- B19 VPt [Pmma, no. 51]: DFT-r2SCAN (remark: without LO-TO splitting) highest zone-center phonon frequency 260 cm⁻¹
- SrCuO2 [Cmcm, no. 63]: r2SCAN+SOC volume 14.2 Å³ per atom
- WMoPtNi [Pmmm]: TM formation energy -0.08 eV per atom
- CdInGaSe2Te2 [C2, no. 5], ε_[001] = -2.4%, uniaxial: r2SCAN+SOC energy relative to the unstrained cell 1.585 meV/atom, uniaxial stress, positive in tension -0.655 GPa
- ordered SrHf0.5Zr0.5O3 [I4/m, no. 87]: mBEEF formation energy -3.64 eV per atom
- ZnAlPSe [R3m]: PET-OMat-S (machine-learned potential) formation energy -0.66 eV per atom
- VMo3 [Fm-3m, no. 225]: LAK density of states within about 0.2 eV of the Fermi level 0.491 states/eV per atom, mean Fermi velocity 6.616 10⁵ m/s
- ZnAlSbTe [R3m, no. 160], ε_[1-100] = -2%, uniaxial: LC-ωPBE computed smallest direct gap 6.315 eV
- Ag2CdO4 [I4_1/a, no. 88]: DFT-HSE06 computed band gap 2.12 eV
- GdPd2In [Fm-3m, no. 225]: optB88-vdW+U volume 20.0 Å³ per atom [measured: volume = 19.27 Å³/atom (diffraction)]
- Cu2ZnBr4 [P-42m, no. 111]: DFT-HSE06 computed band gap 2.77 eV
- BaYbB2O6 [R-3, no. 148]: OFR2 volume 13.7 Å³ per atom
- SbNS2F6 [C2/m, no. 12], 2 GPa: r2SCAN+D3(BJ) computed band gap 2.60 eV
- In2CdF4 [I4/mmm, no. 139], (001)-plane biaxial strain: +3.6%, cell clamped out of plane: DFT (LDA) lowest optical phonon at the zone centre (negative if imaginary) 48.76 cm⁻¹
- Pb2SeBr2 [R-3m, no. 166]: rVV10 elastic constant C13 18.08 GPa, elastic constant C33 30.24 GPa, elastic constant C44 13.27 GPa, Poisson's ratio (Hill average) 0.293
- Cs2AuI [Fm-3m]: DFT-HSE06 formation energy -0.99 eV per atom